Simulation summary

[r²SCAN] alpha-Ge (remark: without LO-TO splitting): maximum zone-center phonon frequency (no LO-TO splitting) = 300 cm-1; vs lab value: highest zone-centre phonon 300.5 cm⁻¹ (diamond cubic, 300 K, micro-Raman spectroscopy)